{"formula": "Sr2TiTaO6", "sg": "P4/mmm", "xc": "optB88-vdW", "calculated bandgap energy [eV]": 0.00}
{"formula": "Ge2BiGaTe5", "sg": "P3m1", "xc": "HSE06 hybrid DFT", "calculated bandgap energy [eV]": 0.00}
{"formula": "Ti3Ta5C4", "sg": "P3m1", "case": "-1.5% uniaxial strain along [0001], other dimensions held", "xc": "GGA-PBE", "calculated bandgap energy [eV]": 0.00}
{"formula": "Cs2Pb2Br3I3", "sg": "Cmmm", "case": "+1.5% biaxial strain in the (010) plane", "xc": "PBE0@PBE", "calculated bandgap energy [eV]": 2.66, "experiment": "Cs2Pb2Br3I3 (alloy, Pnma): band gap 2.17 eV (film, 295 K, optical absorption)"}
{"formula": "NiClI", "sg": "R3m", "case": "at 2 GPa", "xc": "DFT-LDA", "calculated bandgap energy [eV]": 0.00}
{"formula": "Ca2PbZrO6", "sg": "Fm-3m", "xc": "GGA-PBEsol", "calculated bandgap energy [eV]": 2.88}
{"formula": "CaCl2", "sg": "Fm-3m", "xc": "GGA-PBE", "calculated bandgap energy [eV]": 4.88, "experiment": "CaCl2 (Pnnm): band gap 10.5 eV (single crystal, XPS and quantum yield)"}
{"formula": "GeAsSe", "case": "two-dimensional crystal", "xc": "HSE06@PBE", "calculated bandgap energy [eV]": 2.69}
{"formula": "MoSSe", "sg": "P-3m1", "xc": "GGA-PBEsol", "calculated bandgap energy [eV]": 0.50, "experiment": "MoSSe (P3m1): band gap 1.96 eV (film, 1 layer, 13 K, scanning tunnelling spectroscopy)"}
{"formula": "Nb2Mo2CAs3", "sg": "P3m1", "xc": "rev-vdW-DF2", "calculated bandgap energy [eV]": 0.00}
{"formula": "ordered Cd0.5Hg0.5Te", "sg": "P3m1", "case": "+1.8% shear strain between [11-20] and [1-100]", "xc": "GGA-PBE", "calculated bandgap energy [eV]": 0.00}
{"formula": "RbAgO", "sg": "I4/mmm", "case": "on the lattice of KAgO", "xc": "r2SCAN meta-GGA", "calculated bandgap energy [eV]": 1.84}